Simulation summary

r-BN, ε_[112̄0] = -2%, uniaxial; rev-vdW-DF2; E(ε) − E(0): 9.761 meV/atom; uniaxial stress σ (positive in tension): -17.68 GPa
RuCo2Ga (Fm-3m); HISS; magnetic moment: 1.43 μB/atom
rhombohedral Cd2 Mg2 S3 Se1 (R3m); GGA-PBEsol; bulk elastic modulus: 56 GPa
MgCdSTe (Pmm2), -3% biaxial strain in the (001) plane; PET-MAD-S 1.6+D3(BJ) (machine-learned potential); E(ε) − E(0): 7.613 meV/atom; average of the two in-plane principal stresses (tension taken as positive): -1.485 GPa
rhombohedral Mg1 S1 Se4 Zn4 (R3m); GGA-PBEsol; bulk elastic modulus: 63 GPa
monoclinic Au1 O5 P1 Zr1 (C2/c); HLE16; electron band mass: 1.57 m0
orthorhombic Ag2 Au2 In3 Sn5 (Fmm2); HISS; theoretical energy band gap: 0.00 eV
Hf3TaS6TeSe (Cm); HSE06+D3(BJ); theoretical energy band gap: 0.00 eV
SrLa2HfO6 (R3); HSE06; lowest ω_opt(Γ) (< 0 if imaginary): 107.1 1/cm
monoclinic O6 Sr1 V2 (C2/m); r²SCAN; V/N: 15.3 Å³/atom; vs experimental value: O6 Sr1 V2 (Pnma): volume 12.49 Å³/atom (diffraction)
ZnPb3O4 (Pmm2), on the lattice of ZnSn3O4; HSE06; theoretical min. direct gap: 2.518 eV
monoclinic Ca4 S1 Se4 Sr2 Te1 (C2); GGA-PBEsol; theoretical energy band gap: 1.73 eV
Ge2Sn2S3Se (R3m); GGA-PBEsol; V/N: 22.1 Å³/atom
SnSi3 (P3m1); r²SCAN; V/N: 23.5 Å³/atom
Heusler HfPd2Al (Fm-3m); PET-OMAD-S (machine-learned potential); ΔH_f: -0.83 eV/atom
hexagonal C2 N3 Nb4 V1 (P6̄m2); r²SCAN; e-ph resistivity at 300 K (I ∥ ab): 35.31 uOhm cm; phonon-limited electrical resistivity ρ_c at 300 K: 474.6 uOhm cm; electron-phonon coupling constant λ: 0.565; mean free path l_e of conduction electrons at 300 K: 3.517 nm
trigonal Ni1 O6 Se1 Sr1 (P312), 6 GPa; GGA-PBEsol (remark: doubtful); ε_s: 10.6
tetragonal Cd4 Se1 Te4 Zn1 (I4̄m2), under biaxial strain of -1.5% in the (001) plane; r²SCAN; E(ε) − E(0): 2.103 meV/atom; average of the two in-plane principal stresses (tension taken as positive): -0.703 GPa
CrB-type ScSi (Cmcm), 7.5 GPa; LDA; electronic density of states near the Fermi level (within about 0.2 eV): 0.500 states/eV per atom; mean magnitude of the group velocity on the Fermi surface: 4.395 10⁵ m/s
tetragonal Lu2 Mo1 O6 (I4̄2m); r²SCAN+rVV10 (remark: doubtful); direction-averaged hole mass m_h (harmonic mean): 2.107 m0
In4NAs3 (P3m1), at 4.5 GPa; r²SCAN (remark: without LO-TO splitting); top zone-centre optical mode: 525 1/cm
tetragonal In2 Pb1 Sn1 (I4̄m2); GGA-PBEsol (remark: without LO-TO splitting); top zone-centre optical mode: 105 1/cm
Mg2Sb2O7 (C2/m); HSEsol; theoretical min. direct gap: 4.466 eV; direction-averaged hole mass m_h (harmonic mean): 4.313 m0; Voigt–Reuss–Hill shear modulus: 40.23 GPa; Young's modulus E in the Hill approximation: 106.1 GPa; Poisson's ratio (Voigt–Reuss–Hill average): 0.318; longitudinal wave speed c_L in a polycrystal: 5.753 km s⁻¹
rhombohedral Al1 As2 Ga4 P3 (R3m), under biaxial strain of -1.5% in the (101̄0) plane; r²SCAN; unit cell dimension c: 47.28 Å; density: 4.376 g cm⁻³; mean NN distance: 2.358 Å; shortest Ga–neighbor distance in the first coordination shell: 2.334 Å; distance from Ga to its farthest first-shell neighbor: 2.423 Å; (101̄0) out-of-plane strain: 0.883 %
L12 TaIr₃; r²SCAN; lowest ω_opt(Γ) (< 0 if imaginary): 125.6 1/cm
zircon-type YVO₄; LDA; ΔH_f: -3.37 eV/atom
Ca3P2 (P-3m1); r²SCAN; theoretical min. direct gap: 2.517 eV
L12 CrNi₃; r²SCAN; magnetic moment: 0.56 μB/atom
trigonal Hf1 S3 Se1 V1 (P3m1); SCAN+rVV10; ΔH_f: -1.35 eV/atom
Hf2SnPtTe8 (P3m1); optB86b-vdW; electronic density of states near the Fermi level (within about 0.4 eV): 0.338 states/eV per atom
orthorhombic Cd2 Ga1 Pd1 (Fmmm); r²SCAN; electronic density of states near the Fermi level (within about 0.4 eV): 0.314 states/eV per atom; max. Γ phonon freq. (computed cell): 187.5 1/cm
Pt2Au (Immm); r²SCAN; V/N: 16.0 Å³/atom